Within PBE, a neutral Hf antisite on the Zr site (14-fold site) in Al2Zr3Hf3N2 (Amm2, orthorhombic) (pure-element reservoirs, 30-atom supercell) (remark: doubtful: it includes the strain energy of another functional's geometry) is found to have a formation energy of 0.1 eV.

A neutral S monovacancy (site 1 of 4) in Mo4S4SeTe3 (P3m1, trigonal) (pure-element reservoirs, 36-atom supercell) was studied in r2SCAN+D3(BJ), where its formation energy equals 3.7 eV.

Within r2SCAN+D3(BJ), Be2IBr3 (Cm) is found to have a relative permittivity ε_r (electronic contribution, averaged over directions) of 3.089 and a long-wavelength refractive index n_∞ averaged over polarisation directions of 1.757.

vacancy-ordered double perovskite cesium hexabromoplatinate(110) surface (film 7.5 angstroms in thickness) was studied in HSE06@PBE, where its calculated bandgap equals 2.7 eV. As measured, bulk Cs2PtBr6 (Fm-3m) has an optical gap of 1.88 eV (powder).